DFT results

crystal; space group; case; method; remark; result; measured
NaAlGe; P4/nmm, tetragonal; point defect Cu_Ge, 1 out of 8; PET-MAD-S 1.6 (machine-learned potential); -; energy of substitution 1.09 eV; -
Cd3Se2Te; P3m1, trigonal; -; PBEsol; -; atomic volume 30.2 Å³/atom; -
CuZr2; C2/m, monoclinic; -; PBEsol; -; atomic volume 18.8 Å³/atom; CuZr2 (I4/mmm): volume 19.33 Å³/atom (diffraction)
Ge6SiC3; Cm, monoclinic; -; PBE+D3(BJ); doubtful: it includes the strain energy of another functional's geometry; excess enthalpy over a mechanical mixture of Cm Ge3Si2 and Cm Ge3C2 -20.17 meV per atom; -
B2 potassium chloride; Pm-3m, cubic; -; r2SCAN+D4; -; calculated VBM–CBM gap 5.88 eV; KCl (rock salt, Fm-3m): band gap 8.7 eV (mostly low-temperature values)
PtPdGeSi; P21/m; (010) surface, 7.2 Å film; PET-MAD-S 1.6 (machine-learned potential); -; surface energy γ 1.34 J/m^2; -
cesium nickel chloride; P63/mmc, hexagonal; -; PBEsol; -; atomic volume 25.5 Å³/atom; volume 25.93 Å³/atom (100 K, diffraction)
(100)-oriented LaSH surface; P4/nmm, tetragonal; 16.3 Å thick layer; revPBE+D3(BJ); doubtful: it includes the strain energy of another functional's geometry; surface energy γ 1.40 J/m^2; -
NbMoReS6; Cm; -; r2SCAN+D3(BJ); -; formation energy from the elements -1.07 eV per atom; -
Sn2Ge2S4Te3Se; -; nanosheet; PBEsol; -; formation energy from the elements -0.13 eV per atom; -
(10-10)-oriented ZrSiC2 surface; P63mc, hexagonal; 11.4 Å thick layer; PET-MAD-S 1.6 (machine-learned potential); -; surface energy γ 1.11 J/m^2; -
zinc-blende magnesium telluride; -; -; HSE06@PBE; -; "calculated maximum bandgap in the neighbourhood of the Fermi energy 3.364 eV; calculated occupied-unoccupied gap 3.364 eV"; band gap 3.6 eV
Fe2Co4Ni; -; (100) film, about 10 Å thick (on the ordered crystal's own axes), with Ir for the outermost Co; PBEsol; -; "mean NN distance 2.434 Å; thickness d from the bottommost to the topmost atom 9.386 Å; substituent–host nearest-neighbor distance in the film 2.476 Å"; -
RhCo; R-3m; (10-10) surface, 6.1 Å film; vdW-DF-C09; -; "density of states within about 0.2 eV of the Fermi energy 1.757 states/eV per atom; degree of spin polarisation around E_F -25.65 %; maximum spin magnetic moment on a single atom 1.967 μ_B"; -
(0001)-oriented hexagonal close-packed ruthenium surface; -; 8.6 Å thick layer; r2SCAN+rVV10; -; surface energy γ 3.22 J/m^2; -
Zr2S2SeTe; P3m1, trigonal; point defect Se_Te^{0}, simulation box of 24 atoms; PBE+D3(BJ); -; density of states within about 0.4 eV of the Fermi energy 0.443 states/eV per atom; -
AlB3N4; Pm, monoclinic; point defect Hg_Al, 1 out of 4; LDA; doubtful: it includes the strain energy of another functional's geometry; energy of substitution 6.24 eV; -
double perovskite Ba2LiReO6; -; -; LDA; -; formation energy from the elements -2.88 eV per atom; -
ordered Sn0.5Ge0.5S2; P3m1, trigonal; point defect Ge_i^{0}, simulation box of 24 atoms; PBE+D3(BJ); doubtful: the moment doesn't fit the electron count, so bands are partly filled on this k-mesh; "total spin magnetic moment of the cell 0.507 μ_B; maximum spin magnetic moment on a single atom 0.066 μ_B"; -
(110)-oriented niobium arsenide surface; I41md, tetragonal; 3.6 Å thick layer; optB88-vdW; doubtful: it includes the strain energy of another functional's geometry; surface energy γ 1.76 J/m^2; -
CsK3Cl2I2; I4/mmm, tetragonal; -; PET-OMAD-S (machine-learned potential); -; incompressibility 15 GPa; -
nickel oxide; R-3m, rhombohedral; -; r2SCAN; -; maximum spin magnetic moment on a single atom 1.556 μ_B; ordered moment 1.8 μB (NaCl type, rhombohedrally distorted, for Ni)
AuIn2Sn2; Aea2, orthorhombic; -; PET-OMat-S (machine-learned potential); -; incompressibility 48 GPa; -
Ge2N2O; Cmc21; (010) surface, 5.8 Å film; HSE06@PBE; -; CBM depth below vacuum 4.59 eV; -
(100)-oriented anti-rutile dititanium nitride surface; -; 5.0 Å thick layer; PBEsol; doubtful: it includes the strain energy of another functional's geometry; surface energy γ 3.13 J/m^2; -
La3YO6; Pm, monoclinic; point defect Vac_La^{0} (site 1 of 3), 30-atom cell, μ_i = μ_i(pure element); PBE; doubtful; formation energy E_f 11.43 eV; -
(100)-oriented SnSi2CGe2 surface; Imm2, orthorhombic; 7.7 Å thick layer; WC; doubtful: it includes the strain energy of another functional's geometry; surface energy γ 1.22 J/m^2; -
Sc2Bi2As3I3; C2/m, monoclinic; -; PBE+D3(BJ); -; mean interlayer distance 9.623 Å; -
3R-molybdenum diselenide; -; nanosheet, 3 monolayers; rVV10; -; hole effective mass (harmonic mean over directions) 0.947 m_e; -
(10-10)-oriented wurtzite zinc telluride surface; -; 3.7 Å thick layer; HSE06@PBE; -; calculated smallest valence-to-conduction band gap at the same k-point 3.060 eV; ZnTe (P63mc): band gap 2.3 eV (nanostructure, micro-photoluminescence of single nanowires at room temperature)
B1 yttrium nitride; -; -; PBE; -; incompressibility 160 GPa; -
InAl2Sb3; I-4m2, tetragonal; -; r2SCAN+D4; doubtful: it includes the strain energy of another functional's geometry; formation energy from the elements -0.21 eV per atom; -